TiCo2Al (P4/mmm) by MACE-MPA-0 (machine-learned potential) → formation energy per atom -0.57 eV/atom [experimental value: TiCo2Al (Fm-3m): formation enthalpy = -220 kJ/mol (powder, 298 K, high-temperature direct synthesis calorimetry)]
lead zinc tungstate (Fm-3m) by DFT-PBEsol → electron band mass 1.36 m₀
silica (P6322), uniaxial strain ∥ [11-20]: -2.4% by DSH → theoretical electronic band gap 10.58 eV [experimental value: unstrained SiO2 (quartz, P3121): band gap = 9.0 eV (approximate)]
TiCo4Pt (F-43m) by DFT-PBEsol → total magnetic moment per atom 0.90 μB/atom
NiRh2Ge3 (P-3m1) by PET-OMat-S (machine-learned potential) → Hill-averaged shear modulus GH 5.81 GPa, isotropic Young's modulus in the Voigt–Reuss–Hill (VRH) scheme 17.18 GPa, elastic modulus C11 183.5 GPa, elastic modulus C12 150.2 GPa, elastic modulus C13 137.7 GPa, elastic modulus C33 124.5 GPa
wurtzite mercury telluride by DFT-r2SCAN → bulk elastic modulus 40 GPa [experimental value: HgTe (4-coordinated): bulk modulus = 42.3 GPa]
AuAgO2 (R-3m), on the lattice of ScAgO2 by DFT-r2SCAN → average nearest-neighbor distance 2.069 angstrom, average Au-site bond length (6 nearest neighbors) 2.134 angstrom
K3SbO4 (P-43n), (001) plane strained biaxially by -1.5% by SCAN (remark: doubtful) → hole eff. mass (directional harmonic avg.) 5.814 m₀